Calculated properties

When LiInSiO4 (Pnma) is measured, the volume is 11.02 Å³/atom (293 K, diffraction). DFT (r2SCAN) gives LiInSiO4 (Pnma) a cell volume per atom of 11 A^3/atom.
DFT (PBEsol) predicts that the (102) surface of Sm3NiSi2 (Pnma) (no spin) has a specific surface energy of 1.2 J m-2.